DFT results

- LaAu₅ [P6/mmm]: r²SCAN+rVV10 formation energy -0.47 eV atom⁻¹
- Lu₂PS [R-3m]: DFT (r2SCAN) formation energy -2.02 eV atom⁻¹
- K₄MgI₆ [Im-3m]: r²SCAN+rVV10 formation energy -1.51 eV atom⁻¹
- Na₂ZnSnS₄ [I-4]: DFT (r2SCAN) formation energy -0.99 eV atom⁻¹
- LuMgF₅ [Pmma]: DFT (r2SCAN) formation energy -4.06 eV atom⁻¹
- Re₃Tc [Pm-3m]: DFT-LDA formation energy 0.07 eV atom⁻¹
- AlVO₄ [C2/m]: r²SCAN+rVV10 formation energy -2.89 eV atom⁻¹
- Ca₂BrF₂ [R-3m]: optB86b-vdW formation energy -3.02 eV atom⁻¹
- NaHg [I2₁3]: DFT (r2SCAN) formation energy -0.25 eV atom⁻¹ [observed: NaHg (Cmcm): formation enthalpy = -42.6 kJ/mol (298 K)]
- Lu₅YCu₄ [Cm]: DFT (r2SCAN) formation energy -0.19 eV atom⁻¹
- CaIn2P2 [P-6m2], no spin: DFT (r2SCAN) formation energy -0.71 eV atom⁻¹
- Ba2AcN2Cl [P-3m1]: r²SCAN+rVV10 formation energy -1.55 eV atom⁻¹
- Sr₂CdZn₃O₆ [P1]: DFT (r2SCAN) formation energy -1.98 eV atom⁻¹
- BaCoTi₂O₆ [Pmmm]: r²SCAN+U formation energy -2.82 eV atom⁻¹
- phenakite-type Li₂BeF₄: r²SCAN+rVV10 formation energy -3.35 eV atom⁻¹ [observed: formation enthalpy = -2274 kJ/mol, or -3.367 eV/atom (298 K)]
- ZnSiSbAs [Cc]: hybrid DFT (HSE06) formation energy -0.14 eV atom⁻¹
- Ba₃SrTa₂O₉ [P6₃/m]: r²SCAN+rVV10 formation energy -3.33 eV atom⁻¹
- BeB₂C₂ [Pmmn]: DFT (r2SCAN) formation energy -0.15 eV atom⁻¹
- PbInI₅ [P4/n]: r²SCAN+rVV10 formation energy -0.62 eV atom⁻¹
- Zr₂NBr₂ [P-3m1]: rev-vdW-DF2 formation energy -1.59 eV atom⁻¹
- PtGaGe [F-43m]: DFT (r2SCAN) formation energy -0.49 eV atom⁻¹
- AgAuCl₂ [Pccm]: vdW-DF-cx formation energy -0.36 eV atom⁻¹
- Li2BeSiTe4 [I-4]: DFT (r2SCAN) formation energy -0.61 eV atom⁻¹
- GdReH₉ [P-6m2]: DFT (r2SCAN) formation energy -0.20 eV atom⁻¹
- La2O2S [Amm2]: DFT (r2SCAN) formation energy -3.36 eV atom⁻¹ [observed: La2O2S (P-3m1): formation enthalpy = -1724 kJ/mol, or -3.573 eV/atom (powder, average of compiled experimental values)]
- Na₂MoO₄ [Fddd]: DFT (r2SCAN) formation energy -2.20 eV atom⁻¹ [observed: Na2MoO4 (Fd-3m): formation enthalpy = -364 kcal/mol (298 K)]
- delafossite CoPdO₂ [R-3m]: DFT (r2SCAN) formation energy -1.07 eV atom⁻¹
- MgNb₂O₅ [Cmcm]: DFT (PBEsol) formation energy -2.56 eV atom⁻¹
- Sc₂Sn₇ [I-4m2]: DFT (PBEsol) formation energy -0.35 eV atom⁻¹
- NaBiSn2Te4 [R-3m]: r²SCAN+rVV10 formation energy -0.46 eV atom⁻¹
- KNa2AgBr4 [P4/mmm]: r²SCAN+rVV10 formation energy -1.45 eV atom⁻¹
- Zn(NH₃)I [C2/m]: HSE06+D3 formation energy -0.42 eV atom⁻¹